Formula; Space group; System; experiment; Method; Remark; Highest optical phonon frequency at Γ [cm^-1]
4H-germanium; -; +1.5% shear strain between [0001] and [11-20]; unstrained Ge (diamond, Fd-3m): highest zone-centre phonon 300.7 cm⁻¹ (single crystal, 298 K, Raman scattering); MACE-MPA-0 (machine-learned potential); without LO-TO splitting; 275
Cd5Hg3S7Se; #156; -; -; PET-MAD-S 1.6 (machine-learned potential); without LO-TO splitting; 295
NiFe2B2; #127; -; -; PBEsol; without LO-TO splitting; 745
Hg4SSe2Te; #115; -; -; PBEsol; without LO-TO splitting; 222
ZnCu2SiSSe3; #8; -; -; PBEsol; without LO-TO splitting; 449
C16H8Br2N2O2; P21/c; -; highest zone-centre phonon 3283 cm⁻¹ (powder, infrared absorption in KBr); HSE06+D3; without LO-TO splitting; 3509
Ag2Ni8Fe; #12; -; -; MACE-MPA-0 (machine-learned potential); without LO-TO splitting; 237
HgAg4As2; R-3m; -; -; PET-OMat-S (machine-learned potential); without LO-TO splitting; 147
KSrHgSb; P-43m; -; -; PBEsol; without LO-TO splitting; 146
Mo3HfN2; #99; -; -; PBEsol; without LO-TO splitting; 621
NiGe2; Fm-3m; -; -; r²SCAN; without LO-TO splitting; 204
lonsdaleite (carbon); -; -; C (diamond, Fd-3m): highest zone-centre phonon 1332.3 cm⁻¹ (Raman); LDA; without LO-TO splitting; 1344
HfCo6Ge4; #187; -; -; PBEsol; without LO-TO splitting; 336
InGa4As2Sb3; #44; -; -; SevenNet-0+D3(BJ) (machine-learned potential); without LO-TO splitting; 209
KNaTa2O6; Amm2; +3% biaxial strain in the (100) plane, other dimensions held; -; PBEsol; without LO-TO splitting; 837
GaB2P2Sb; P3m1; -; -; PBEsol; without LO-TO splitting; 718
MgSr2Se3; #164; -; -; PET-OMAD-S (machine-learned potential); without LO-TO splitting; 257
UBa2Na2O2S4; #2; +4.5% biaxial strain in the (001) plane, other dimensions held; -; PBEsol; without LO-TO splitting; 656
RhCuCs2F6; #225; -; -; PET-MAD-S 1.6 (machine-learned potential); without LO-TO splitting; 402
Al5CuPtAg; #99; -; -; PET-OMat-S (machine-learned potential); without LO-TO splitting; 300
W3Pd2; I4/mmm; -; -; PET-OMAD-S (machine-learned potential); without LO-TO splitting; 196
GaInAg4B2S8; #5; -; -; MACE-MPA-0 (machine-learned potential); without LO-TO splitting; 556
SrH2F4; Fddd; -; -; PBEsol; without LO-TO splitting; 1716
C18H4Cl4As4S4; #2; at 1 GPa; -; rVV10; without LO-TO splitting; 3116